Computed values

SCAN gives trigonal Ta2TiMoC2 (P3m1, no. 156) a calculated band gap of 0.00 eV.
DFT (r2SCAN) gives rhombohedral SnCSi6 (R3m, no. 160) (+0.5% equibiaxial strain in (0001)) a calculated band gap of 0.00 eV.
DFT (r2SCAN) predicts that tetragonal NaGa4 (I4/mmm, no. 139) has a density of states within about 0.2 eV of the Fermi level of 0.188 states/eV per atom.
DFT (PBE) gives orthorhombic LaCoO2Te (Pmm2, no. 25) a density of 6.198 g/cm³, a mean distance to the nearest neighbour of 2.255 Å, a lattice constant a of 3.420 Å, a lattice constant b of 3.481 Å, a lattice constant c of 8.043 Å and a mean distance from the Te site to its 2 nearest neighbours of 2.543 Å.
EAM (force field) gives rhombohedral Ni3Fe (R-3m, no. 166) ((0001)-plane biaxial strain: +3%, cell clamped out of plane) an energy relative to the unstrained cell of 23.27 meV/atom and a mean in-plane stress, positive in tension of 10.25 GPa.
PW91 predicts that Sr3CrN3 (P63/m) (at 10 GPa) has a calculated band gap of 0.00 eV.
PBE+D3(BJ) predicts that monoclinic ordered MoS1.5Se0.5 (P2_1/m, no. 11) (+1% strain applied along the [010] axis) has a lattice constant a of 5.490 Å, a lattice constant b of 3.211 Å, a lattice constant c of 12.27 Å, a density of 5.638 g/cm³, a mean distance to the nearest neighbour of 2.417 Å and a shortest distance from Se to its first shell of neighbours of 2.518 Å.
MACE-MPA-0 (machine-learned potential) gives orthorhombic Zr4CN3 (Pmmm, no. 47) (remark: without LO-TO splitting) a top optical phonon of 524 cm-1.
In experiments on VN (B1, Fm-3m), the formation enthalpy is -217.3 kJ/mol. AM05 gives hexagonal vanadium nitride (P6_3/mmc, no. 194) (remark: doubtful: it includes the strain energy of another functional's geometry) an energy of formation of -1.42 eV/atom.
Experimentally, LiCoPO4 (Pnma) has an ordered moment of 3.54 μB (for Co, at a low temperature, by neutron diffraction, on a single crystal). DFT (PBE) predicts that LiCoPO4 (Pnma) has a largest spin moment on one atom of 2.486 μB.
SevenNet-0 (machine-learned potential) gives La4O4SSe (P2/m) a lowest optical phonon at the zone centre (negative if imaginary) of 82.73 cm⁻¹.
DFT (PBEsol) predicts that orthorhombic ordered Zr0.25Ti0.75Si2 (Amm2, no. 38) (+1.6% uniaxial deformation along [010], cell otherwise fixed) has a density of states within about 0.4 eV of the Fermi level of 0.299 states/eV per atom, an energy relative to the unstrained cell of 3.007 meV/atom and a uniaxial stress, positive in tension of 4.205 GPa.
PET-OMat-S (machine-learned potential) gives W4NbC5 (I4/mmm) a lowest optical phonon at the zone centre (negative if imaginary) of 38.91 cm⁻¹.
DFT (PBEsol) predicts that trigonal ordered Hg0.5Zn0.5S (P3m1, no. 156) has a volume of 22.2 Å³/atom.
DFT (PBE) gives rhombohedral ScBi2AlO6 (R3, no. 146) a mean electron mass of 0.55 m_e.
rVV10 predicts that hexagonal GeSb4Te7 (P-3m1) (+2% biaxial strain in the (0001) plane) has an energy relative to the unstrained cell of 5.303 meV/atom and a mean in-plane stress, positive in tension of 1.258 GPa.
DFT (PBE) gives orthorhombic Fe3NiB2 (Fmm2, no. 42) a calculated band gap of 0.00 eV.
As measured, H2CdO2 (P-3m1) has a band gap of 4.45 eV (nanostructure, 40 nm, optical absorption). GW (G0W0@PBE) predicts that hexagonal H2CdO2 has a calculated band gap of 3.49 eV.
PET-OMAD-S (machine-learned potential) gives orthorhombic ZrTaSi2 (Pmc2_1, no. 26) a lowest optical phonon at the zone centre (negative if imaginary) of 111.9 cm⁻¹.
PBE+D3(BJ) predicts that beta-gallium(II) sulfide (+1% equibiaxial strain in (0001)) has a strain normal to the (0001) plane of -0.547 %.
DFT (PBEsol) predicts that rhombohedral MgCdSSe (R3m, no. 160) has a lowest optical phonon at the zone centre (negative if imaginary) of 46.03 cm⁻¹, a mean electronic relative permittivity of 5.475 and a long-wavelength refractive index (mean over directions) of 2.340.
SevenNet-0 (machine-learned potential) gives hexagonal AuIn3 (P6_3/mmc, no. 194) an energy of formation of -0.07 eV/atom.
DFT (LDA) gives rhombohedral Li2TaOsO6 (R3, no. 146) (-1.2% equibiaxial strain in (0001)) a net moment of 0.17 μB/atom.
As measured, ZrO2 (P42/nmc) has a band gap of 5.78 eV (tetragonal, direct). hybrid DFT (HSE06) predicts that tetragonal zirconia (P4_2/nmc, no. 137) has a calculated band gap of 5.68 eV.
MACE-MPA-0 (machine-learned potential) predicts that orthorhombic ordered W0.5Mo0.5O3 (Pmma, no. 51) has a volume of 14.6 Å³/atom.
DFT (PBE) gives tetragonal Ba2AlNbSe6 (P4/mmm, no. 123) a volume of 26.8 Å³/atom.
DFT (PBE) gives cubic PbTiO3 (Pm-3m) (started as Pmmm) a calculated smallest direct gap of 1.633 eV.
DFT (LDA) predicts that Cu6TeSe5 (P3m1) (+2% biaxial strain in the (0001) plane) (remark: doubtful: the k-mesh, or the interpolation on it, may be too coarse) has a density of states within about 0.4 eV of the Fermi level of 0.381 states/eV per atom.
DFT (PBEsol) gives cubic LaAlO3 (Pm-3m) (+1.5% uniaxial strain along [111]) a lowest optical phonon at the zone centre (negative if imaginary) of 129.9 cm⁻¹.
Experiment gives unstrained GeS (Pnma) a volume of 20.48 Å³/atom (diffraction). DFT (LDA) predicts that orthorhombic germanium monosulfide (+2.4% equibiaxial strain in (100)) has a volume of 19.6 Å³/atom.
DFT (PBEsol) predicts that Mg2CdZnO4 (P4mm) has a lattice constant a of 3.107 Å, a lattice constant c of 8.784 Å, a density of 5.688 g/cm³ and a mean distance to the nearest neighbour of 2.095 Å.
As measured, YNbO4 (monoclinic fergusonite, C2/c) at ambient pressure has a band gap of 4.55 eV (powder, UV-vis diffuse reflectance). DFT (PBE) gives tetragonal yttrium niobate (P-4m2, no. 115) (pressure: 16 GPa) a calculated band gap of 1.65 eV.